DFT results

- GeS2 [No. 122], +1.5% (001) biaxial strain: HISS volume per atom 24.3 Å^3/atom; vs experiment: unstrained GeS2 (I-42d): volume = 22.88 Å³/atom (diffraction)
- La2SSe2 [No. 71]: r2SCAN volume per atom 33.8 Å^3/atom
- herzenbergite (SnS), +1% (100) biaxial strain: PBEsol (remark: doubtful: it relaxed to a cell whose proportions differ from the given one's by over 8%) volume per atom 23.7 Å^3/atom; vs experiment: unstrained SnS (Pnma): volume = 24.31 Å³/atom (diffraction)
- Ni2WCu [P4/mmm]: LDA volume per atom 11.6 Å^3/atom
- MgI2 [No. 186]: r2SCAN+D4 volume per atom 34.8 Å^3/atom; vs experiment: MgI2 (P-3m1): volume = 34.18 Å³/atom (150 K, diffraction)
- Cs2TeCl4I2 [No. 139]: PBEsol volume per atom 35.8 Å^3/atom
- AlGa3InP5 [No. 8]: r2SCAN volume per atom 21.3 Å^3/atom
- Al2CaO4 [No. 11], +2.4% uniaxial deformation along [100]: PET-OMat-S (machine-learned potential) volume per atom 10.8 Å^3/atom; vs experiment: unstrained Al2CaO4 (P21/c): volume = 12.76 Å³/atom (diffraction)
- SnZn2CdSr [No. 44]: HSE06 volume per atom 24.0 Å^3/atom
- ReV [No. 221]: PBEsol volume per atom 13.6 Å^3/atom
- PdMnFe6B4 [No. 38]: r2SCAN+rVV10 volume per atom 9.6 Å^3/atom
- Zn3MgSe2Te2 [No. 156], -1.2% (0001) biaxial strain: r2SCAN+D3(BJ) volume per atom 25.8 Å^3/atom